Computed values

formula & symmetry & case & functional & volume [Å³ per atom] & lab value \\
\hline
α-silicon nitride & - & under biaxial strain of -2.4% in the (10-10) plane & GFN1-xTB (tight binding) & 11.1 & unstrained Si3N4 (P31c): volume = 10.49 Å³/atom (diffraction) \\
Sc2Ge2Te5 & P-3m1 & - & rVV10 & 29.8 & - \\